DFT results

Hf3 Nb1 Si8 [C222]; PET-OMat-S (machine-learned potential); formation energy -0.49 eV per atom
B1-molybdenum mononitride; PW91; density of states within about 0.2 eV of the Fermi energy 0.871 states/eV per atom; average v<sub>F</sub> 5.817 10⁵ m/s
D019 Ti3Ga [P63/mmc], -0.75% uniaxial strain along [11-20]; DFT-PBEsol; lowest optical phonon frequency at Γ (imaginary shown as negative) 131.9 cm⁻¹
silica (SiO<sub>2</sub>) [Ima2]; DFT-PBE; atomic volume 18.4 Å³/atom; vs lab value: SiO2 (P3121): volume = 12.56 Å³/atom (diffraction)
LaYO3 [P3m1]; DFT-PBEsol; crystal density 6.262 g/cm3; average nearest-neighbour interatomic distance 2.308 Å; unit-cell parameter a 3.779 Å; unit-cell parameter c 5.913 Å; mean distance d<sub>avg</sub> of the 4 nearest atoms from the Y site 2.221 Å
In2GaAs3 [Imm2]; PET-OMat-S (machine-learned potential); formation energy -0.26 eV per atom
Ge1 Si1 Sn2 [Pmm2], biaxially strained by +1.5% in the (001) plane; DFT-PBEsol (remark: doubtful); density of states within about 0.2 eV of the Fermi energy 0.068 states/eV per atom
rock salt indium nitride, constrained to the ScN lattice; TPSS (remark: without LO-TO splitting); highest phonon wavenumber at q = 0 (without LO–TO splitting) 401 cm⁻¹; vs lab value: InN (F-43m): highest zone-centre phonon = 457 cm⁻¹ (film, Raman scattering)
N1 O3 Sc3 [R-3m]; MACE-MPA-0 (machine-learned potential); formation energy -3.08 eV per atom
Al3 Ga1 In2 N6 [P31m], ordered P31m structure with 33% unlike-atom pairs; PET-MAD-S 1.6+D3(BJ) (machine-learned potential); polycrystalline shear modulus in the Voigt-Reuss-Hill approximation 93.79 GPa; Hill Young's modulus E<sub>H</sub> 240.9 GPa; elastic stiffness constant C<sub>11</sub> 320.6 GPa; elastic stiffness constant C<sub>12</sub> 126.7 GPa; elastic stiffness constant C<sub>13</sub> 103.4 GPa; elastic stiffness constant C<sub>33</sub> 367.1 GPa
Cd4 Se1 Te3 [P-43m], constrained to the Hg<sub>4</sub>Te<sub>3</sub>Se lattice; DFT-r2SCAN; average nearest-neighbour interatomic distance 2.759 Å; mean distance d<sub>avg</sub> of the 4 nearest atoms from the Cd site 2.809 Å
In2TeSe, sheet; DFT (LDA) (remark: doubtful); E<sub>vac</sub> − E<sub>VBM</sub> 5.73 eV
Ga1 N8 Sc1 Y6 [C2/m]; DFT-PBEsol; shortest N–neighbor distance in the first coordination shell 2.245 Å; longest N–neighbour distance in the first coordination sphere 2.439 Å
tetrarooseveltite (bismuth arsenate), biaxially strained by +2% in the (001) plane; AM05; harmonic mean of the directional hole effective masses 1.079 m0
Ge1 Hf2 Si1 [Pmmm]; DFT-PBE; density of states within about 0.2 eV of the Fermi energy 0.445 states/eV per atom
Cd5 S2 Se1 Te2 [R3m], -2.25% [0001] uniaxial strain, lateral dimensions fixed; DFT-r2SCAN; average nearest-neighbour interatomic distance 2.606 Å; shortest Cd–neighbor distance in the first coordination shell 2.517 Å; longest Cd–neighbour distance in the first coordination sphere 2.806 Å
C4 Mo3 W1 [Pmm2], biaxially strained by +2.4% in the (001) plane; rSCAN; density of states within about 0.2 eV of the Fermi energy 0.187 states/eV per atom
lanthanum lutetium oxide (LaLuO<sub>3</sub>) [P3m1], -2.4% equibiaxial strain in (0001), other strain components zero; HSE06@PBE; calculated minimum direct band gap 6.399 eV; vs lab value: unstrained LaLuO3 (perovskite, Pnma): optical gap = 5.6 eV
HfTiO4 [P-4m2]; DFT-HSE06; calculated E<sub>g</sub> 3.88 eV; vs lab value: HfTiO4 (orthorhombic, Pbcn): optical gap = 3.42 eV (film, as deposited, indirect allowed transition, XPS Hf:Ti 0.48:0.52, optical absorption)
I1 P1 W1, sheet, ε<sub>biax</sub> = -3% in plane; DFT (LDA); density of states within about 0.2 eV of the Fermi energy 0.730 states/eV per atom; energy difference ΔE with respect to the unstrained lattice 24.28 meV/atom; avg. in-plane σ<sub>2D</sub> (tension > 0) -3.786 N/m
1T-SnSe2 [P-3m1], at 6 GPa; PET-OMat-S+D3(BJ) (machine-learned potential); atomic volume 22.4 Å³/atom; vs lab value: SnSe2 (P-3m1) at ambient pressure: volume = 25.74 Å³/atom (diffraction)
O4 Si1 Sn1 [P321]; MACE-MPA-0 (machine-learned potential); lowest optical phonon frequency at Γ (imaginary shown as negative) -86.21 cm⁻¹
C1 N1 Zr2 [R-3m]; PET-OMAD-S (machine-learned potential); atomic volume 12.2 Å³/atom
Al2 Ir1 Rh1 [P4/mmm], biaxially strained by +2% in the (001) plane; DFT-PBEsol; atomic volume 13.6 Å³/atom
dyscrasite (Ag<sub>3</sub>Sb) [Pmm2]; DFT-r2SCAN; density of states within about 0.2 eV of the Fermi energy 0.284 states/eV per atom; average v<sub>F</sub> 8.806 10⁵ m/s
Ge1 O6 Si2 [C2], +2.4% uniaxial deformation along [001]; DFT (LDA) (remark: doubtful); harmonic mean of the directional hole effective masses 3.863 m0
Ge1 O7 Sc2 Sn1 [Cm]; vdW-DF-cx; harmonic mean of the directional hole effective masses 4.243 m0
Nb1 O8 Sc2 Ta1 [I-4], -3% equibiaxial strain in (001), other strain components zero; DFT-PBEsol; calculated E<sub>g</sub> 3.44 eV
Ge1 Si3 Ti2 [Aem2]; DFT-PBEsol; density of states within about 0.4 eV of the Fermi energy 0.764 states/eV per atom
Hf2N2O [C2/c], -3% biaxial strain in the (001) plane, other dimensions held; DFT-r2SCAN (remark: doubtful); harmonic mean of the directional hole effective masses 0.711 m0
Cu2 Ga1 In1 O4 [P-3m1]; DFT-PBEsol; lowest optical phonon frequency at Γ (imaginary shown as negative) 43.30 cm⁻¹
Cd1 Hg3 S6 Zn2 [P3m1]; SevenNet-l3i5 (machine-learned potential); polycrystalline shear modulus in the Voigt-Reuss-Hill approximation 16.21 GPa; Hill Young's modulus E<sub>H</sub> 44.25 GPa; elastic stiffness constant C<sub>11</sub> 73.61 GPa; elastic stiffness constant C<sub>12</sub> 45.62 GPa; elastic stiffness constant C<sub>13</sub> 38.97 GPa; elastic stiffness constant C<sub>33</sub> 99.37 GPa